First-principles data

1. Fe2CoNiPt2 (space group Fdd2): r2SCAN volume 12.9 Å³ per atom
2. O8TeZr3 (space group No. 7): r2SCAN volume 12.4 Å³ per atom
3. Mn6Ge (space group C2/m): r2SCAN volume 14.2 Å³ per atom
4. Co31Cu6Ge2Pt9 (space group No. 156): r2SCAN volume 11.9 Å³ per atom
5. Cu2Se (space group P-1): r2SCAN volume 16.6 Å³ per atom [experiment: Cu2Se (F-43m): volume 16.60 Å³/atom (diffraction)]
6. Pt5Cd3 (space group Pmmm): r2SCAN volume 16.5 Å³ per atom
7. AuC2Nb2STa (space group No. 187): r2SCAN volume 14.1 Å³ per atom
8. AlScSm (space group No. 139): r2SCAN volume 26.4 Å³ per atom
9. Ta4Si5As3 (space group P4mm): r2SCAN volume 15.9 Å³ per atom
10. B2CN3NdTh (space group No. 155): r2SCAN volume 12.8 Å³ per atom
11. monoclinic lithium metatitanate: r2SCAN volume 8.8 Å³ per atom [experiment: volume 8.86 Å³/atom (diffraction)]
12. Se3Te6TlZn8 (space group No. 1): r²SCAN+rVV10 volume 27.2 Å³ per atom
13. Ge2KTe2Y2 (space group No. 166): r²SCAN+rVV10 volume 28.6 Å³ per atom
14. HgSc2Se4 (space group No. 227): r2SCAN volume 25.8 Å³ per atom
15. CaMnSiO5 (space group C2/c): PBE0 volume 10.8 Å³ per atom
16. NbO3Ra (space group No. 63): r²SCAN+rVV10 volume 14.4 Å³ per atom